Na3La3SnS8 (R-3m) by r2SCAN with spin–orbit coupling -> valence-band spin splitting 0.00 meV, linear-in-k valence-band spin-splitting parameter 0.00 eV Å, CB spin splitting 0.00 meV, conduction-band spin-splitting constant α 0.00 eV Å
tetragonal Sr2Pd3InGa4 (P-4m2) by r²SCAN -> Ga 4s PDOS per atom integrated over occupied states 1.3, barycentre of the filled part of the Ga 4s band referenced to the Fermi energy -6.31 eV, Ga 4p PDOS per atom integrated over occupied states 2.3, barycentre of the filled part of the Ga 4p band referenced to the Fermi energy -2.61 eV
hexagonal RbLuO2 (P6_3/mmc) by r²SCAN -> Lu quadrupolar coupling constant CQ (absolute value) 1609 MHz, highest zero-field quadrupole resonance frequency of the Lu nuclei 345 MHz, principal EFG component Vzz at the O site -0.20 ×10²¹ V/m², (Vxx − Vyy)/Vzz at the O site 0.00, O quadrupolar coupling constant CQ (absolute value) 0.125 MHz, highest zero-field quadrupole resonance frequency of the O nuclei 0.037 MHz
Ba3Al3P5 (R-3c) by r2SCAN+rVV10 -> average QTAIM charge of Ba 1.40 e, average QTAIM charge of Al 2.13 e, average QTAIM charge of P -2.12 e
cubic MnRuRhSb (F-43m) by r²SCAN -> plasma frequency 4.05 eV, rms band velocity at the Fermi level 5.08 ×10⁵ m/s, bulk resistivity × electron mean free path 18.2 ×10⁻¹⁶ Ω m², transport spin polarization 92 %
K2NiF4-type SrLaCoO4 (I4mm) by r2SCAN+U -> La quadrupolar coupling constant CQ (absolute value) 42.0 MHz, highest zero-field quadrupole resonance frequency of the La nuclei 9.01 MHz, principal EFG component Vzz at the Co site -0.58 ×10²¹ V/m², (Vxx − Vyy)/Vzz at the Co site 0.00, Co quadrupolar coupling constant CQ (absolute value) 5.85 MHz, highest zero-field quadrupole resonance frequency of the Co nuclei 1.25 MHz
monoclinic Tl3Nd2TbTe6 (C2/m) by r2SCAN+rVV10 -> CBM effective mass 0.59 m_0
monoclinic Ba3PdAu (C2/m) by r²SCAN -> principal EFG component Vzz at the Pd site -3.06 ×10²¹ V/m², (Vxx − Vyy)/Vzz at the Pd site 0.33, Pd quadrupolar coupling constant CQ (absolute value) 48.9 MHz, highest zero-field quadrupole resonance frequency of the Pd nuclei 14.4 MHz
TlCuMn2Cl8 (P-3) by HSE06 -> calculated min. direct gap 0.90 eV, bandgap calculated with spin–orbit coupling (SOC) 0.77 eV
monoclinic La2Mn3Sb3O14 (C2/m) by r2SCAN+U -> average QTAIM charge of La 2.18 e, average QTAIM charge of Mn 1.67 e, average QTAIM charge of Sb 3.09 e, average QTAIM charge of O -1.33 e
monoclinic copper(II) pyroarsenate (C2/m) by r2SCAN+U -> V/N 12 Å³ per atom; vs expt.: Cu2As2O7 (C2/c): volume 12.40 Å³/atom (293 K, diffraction)
hexagonal YAuSi (P-6m2) by r²SCAN -> mean atoms-in-molecules (AIM) basin volume for Y 15.5 Å³, mean atoms-in-molecules (AIM) basin volume for Au 27.7 Å³, mean atoms-in-molecules (AIM) basin volume for Si 19.2 Å³
orthorhombic Y4AuGaO (Cmcm) by r²SCAN -> O quadrupolar coupling constant CQ (absolute value) 2.00 MHz, highest zero-field quadrupole resonance frequency of the O nuclei 0.601 MHz
tetragonal Cs2CaCuCl6 (I4/mmm) by r2SCAN+rVV10 -> hole effective mass in the ab plane 4.6 m_0
rhombohedral TlMoCl6 (R-3m) by r2SCAN+U+rVV10 -> net magnetic moment μ 0.1 μB/atom
monoclinic Ti2NbIn2 (C2/m) by r²SCAN -> net magnetic moment μ 0.0 μB/atom